As measured, ZnS (β, F-43m) has a band gap of 3.6 eV (0 K). According to GW (G₀W₀@r²SCAN), 15R-ZnS has a calculated maximum gap around the Fermi energy of 3.683 eV and a calculated HOMO-LUMO energy gap ΔE_HL of 3.683 eV. According to HSE06, Mo substituting for Nb (site 2 of 2) in MgGeNb2O8 (Cm) (1 in 8) (remark: doubtful) has a calculated maximum gap around the Fermi energy of 2.645 eV. At the HSE06 level, iridium incorporated on the osmium sublattice in Li₄OsH₆ (R3̄c) (1/4 substitution) shows a calculated maximum gap around the Fermi energy of 3.378 eV and a calculated HOMO-LUMO energy gap ΔE_HL of 0.000 eV. At the HSE06 level, a neutral Ba-on-La antisite in BaLaNO (R3m) (28-atom cell) shows a calculated maximum gap around the Fermi energy of 1.607 eV, a calculated HOMO-LUMO energy gap ΔE_HL of 0.069 eV, a net spin magnetization integrated over the cell of 1 μB and a maximum local spin moment of 0.232 μB. When undoped LuVO4 (I41/amd) is measured, the band gap is 3.8 eV (single crystal). According to r2SCAN, nickel incorporated on the vanadium sublattice in zircon-type LuVO₄ (I4₁/amd) (1/6 substitution) has a calculated maximum gap around the Fermi energy of 0.854 eV and a calculated HOMO-LUMO energy gap ΔE_HL of 0.000 eV. According to DD-RSH-CAM, a neutral selenium-site vacancy in BeCdSe₂ (P4̄m2) (supercell of 32 atoms) has a calculated maximum gap around the Fermi energy of 2.791 eV and a calculated HOMO-LUMO energy gap ΔE_HL of 2.791 eV. At the PBEsol level, neutral antisite tantalum on the aluminum sublattice in AlTiTaO₆ (P4₂nm) (supercell of 36 atoms) (remark: doubtful: the cell isn't fully relaxed) shows a calculated maximum gap around the Fermi energy of 2.082 eV and a calculated HOMO-LUMO energy gap ΔE_HL of 0.000 eV. At the PBEsol level, tellurium incorporated on the iodine sublattice in NaH₄O₂I (P1̄) (1/6 substitution) shows a calculated maximum gap around the Fermi energy of 2.240 eV and a calculated HOMO-LUMO energy gap ΔE_HL of 0.457 eV. At the WC level, KHBr₂ (I4/mcm) shows a calculated maximum gap around the Fermi energy of 4.798 eV and a calculated HOMO-LUMO energy gap ΔE_HL of 4.798 eV. According to HSE06, cadmium incorporated on the gallium sublattice in Sr₃Ga₃Si₂SbO₁₄ (P321) (with 16.7% cadmium) has a calculated maximum gap around the Fermi energy of 3.838 eV, a calculated HOMO-LUMO energy gap ΔE_HL of 1.094 eV, a net spin magnetization integrated over the cell of 1 μB and a maximum local spin moment of 0.248 μB. In the lab, undoped KYGeS4 (P21) shows a band gap of 3.15 eV. According to HSE06, selenium incorporated on the sulfur sublattice (site 3 of 4) in KYGeS₄ (P2₁) (1/16 substitution) has a calculated maximum gap around the Fermi energy of 3.443 eV and a calculated HOMO-LUMO energy gap ΔE_HL of 3.443 eV. According to revM11, Ga2Al2PAs3 (Cm) has a calculated maximum gap around the Fermi energy of 6.341 eV and a calculated HOMO-LUMO energy gap ΔE_HL of 6.341 eV. When undoped CdS (hexagonal, P63mc) is measured, the band gap is 2.42 eV. According to HSE06, nickel incorporated on the cadmium sublattice in hexagonal CdS (1/18 substitution) (remark: doubtful) has a calculated maximum gap around the Fermi energy of 2.087 eV and a calculated HOMO-LUMO energy gap ΔE_HL of 2.087 eV. According to HSE06, a neutral boron-site vacancy (site 2 of 2) in YbAl₃B₄O₁₂ (R32) (supercell of 40 atoms) (remark: 4f levels left out; 4f moments left out) has a calculated maximum gap around the Fermi energy of 3.800 eV, a calculated HOMO-LUMO energy gap ΔE_HL of 2.336 eV, a net spin magnetization integrated over the cell of 3 μB and a maximum local spin moment of 0.800 μB. At the r²SCAN+rVV10 level, a neutral rubidium-site vacancy in RbNiC₂N₂Br (I4/mmm) (supercell of 28 atoms) shows a calculated maximum gap around the Fermi energy of 1.005 eV and a calculated HOMO-LUMO energy gap ΔE_HL of 0.000 eV. According to HSE06, Ba₃SnS₄ (Pmm2) has a calculated maximum gap around the Fermi energy of 1.396 eV and a calculated HOMO-LUMO energy gap ΔE_HL of 1.396 eV.